## CsCl-type ZrOs(110) slab, 7.0 Å slab
PBE results
surface energy: 2.4 J/m²

## SbI3, sheet
PBE results
energy of formation: -0.5 eV per atom

## AgCuCl2 (P3m1)
HSE06 results
calculated smallest direct gap: 2.043 eV

## zinc-blende GaN (F-43m), (110) surface, 4.8 Å film
vdW-DF-cx results
remark: doubtful: it includes the strain energy of another functional's geometry
surface energy: 2.1 J/m²

## CuSnO2 (P4mm, #99), isolated sheet, 2-layer slab
rev-vdW-DF2 results
mean distance to the nearest neighbour: 2.021 Å
height between the outermost atoms: 6.049 Å
mean spacing of the layers: 4.478 Å

## rock-salt YSb (Fm-3m), (001) surface, 18.6 Å film
PET-OMAD-S (machine-learned potential) results
surface energy: 0.6 J/m²

## orthorhombic GdScO3
rigid-ion Morse (force field) results
volume: 13 Å³ per atom
observed: volume = 12.47 Å³/atom (diffraction)

## NiAl(001) slab (P213, #198), 4.6 Å slab
PBE results
density of states within about 0.2 eV of the Fermi level: 0.574 states/eV per atom

## InAlGa2Sb4 (Pmm2), Si substituting for Al, 1 in 4
PBE results
lattice constant a: 4.462 Å
lattice constant b: 8.979 Å
lattice constant c: 6.341 Å
mean distance from the doped site to its 4 nearest neighbours: 2.661 Å
change in volume per atom: 0.412 %

## BeTa2(101) slab (I4/mcm, #140), 5.7 Å slab
PBEsol results
density of states within about 0.2 eV of the Fermi level: 1.145 states/eV per atom

## MgEu (Pm-3m), (110) surface, 11.3 Å film
PBE results
work function: 2.9 eV

## Zn2InGaAl2O8 (C2/m)
PBE+D3(BJ) results
mean electron mass: 0.27 electron masses

## SnGeS2, isolated sheet
PBEsol results
energy of mixing from GeS and SnS as such sheets: 4.238 meV/atom

## GaAl5N6, thin (10-10)-oriented layer, t_film ≈ 9 Å, surface ∥ parent {11-20}_hex, Sc replacing the outermost Al
PBEsol results
ionization potential: 3.9 eV

## Ca6SnGeO2 (Fm-3m, #225), P replacing Ge (PGe), 1-in-4 replacement
PBEsol results
lattice constant a: 9.430 Å
mean distance from the doped site to its 12 nearest neighbours: 3.349 Å
change in volume per atom: -0.422 %

## Mg4ZnO5 (C2/m), (100) surface, 12.9 Å film
r²SCAN results
ionization potential: 4.4 eV